First-principles data

Q: What does PW91 give for Hg₆STe₅ (space group Cm) (remark: doubtful: it includes the strain energy of another functional's geometry)?
A: The heat of formation is -0.12 eV per atom.

Q: What does DFT (PBE) give for Hf₃NbO₈ (space group P-4m2) (under biaxial strain of +1.6% in the (110) plane) (remark: doubtful: the average over energy may be far from the value at the Fermi level itself, and can even change the other way)?
A: The mean density of states in a window of roughly ±0.4 eV centred on EF is 0.260 states/eV per atom.

Task: estimate the r²SCAN+rVV10 result for AlB2-type ThAl₂ (+1.2% uniaxial strain parallel to [0001]).
Answer: calculated bandgap energy 0.00 eV

Task: estimate the r2SCAN meta-GGA result for rutile ruthenium(IV) oxide.
Answer: volume 10.4 Å3/atom
Experiment gives it a volume of 10.45 Å³/atom (diffraction).

Q: What does DFT-LDA give for Zn₆HgTe₇ (space group R3m)?
A: The heat of formation is -0.22 eV per atom.

Q: What does DFT (PBE) give for AlBN₂ (space group P3m1)?
A: The bulk modulus is 242 GPa.

Q: What does DFT (PBE) give for MgZnO₂ (space group R-3m) (remark: doubtful: it includes the strain energy of another functional's geometry)?
A: The structural energy difference relative to the R3m form is 24.15 meV atom⁻¹.

Task: estimate the MACE-MPA-0 (machine-learned potential) result for NbSiC2 (space group P3m1).
Answer: polycrystalline shear modulus in the Voigt-Reuss-Hill approximation 46.45 GPa, polycrystalline Young's modulus (Hill) 125.2 GPa, second-order elastic constant C11 237.5 GPa, second-order elastic constant C12 103.2 GPa, second-order elastic constant C13 111.9 GPa and second-order elastic constant C33 141.5 GPa

Q: What does GFN1-xTB (tight binding) give for Mo4S7Se (space group Cm) (+1.6% biaxial strain in the (100) plane) (remark: doubtful: it relaxed to a cell whose proportions differ from the given one's by over 8%)?
A: The E_strain is 5.180 meV atom⁻¹ and the mean biaxial stress (tension positive) is 2.775 GPa.

Q: What does r²SCAN+D3(BJ) give for In2Ga2Se3Te (space group P3m1) (-2.4% biaxial strain in the (0001) plane, other dimensions held)?
A: The calculated smallest direct gap is 1.077 eV.

Task: estimate the r2SCAN meta-GGA result for a two-dimensional (2D) nanosheet of CdSMoO₆.
Answer: EA 5.81 eV

Task: estimate the EAM (force field) result for TiMo (space group Cmmm) (+3% uniaxial strain parallel to [001]) (remark: doubtful: it relaxed to a cell whose proportions differ from the given one's by over 8%; without LO-TO splitting).
Answer: maximum zone-center phonon frequency (no LO-TO splitting) 268 cm⁻¹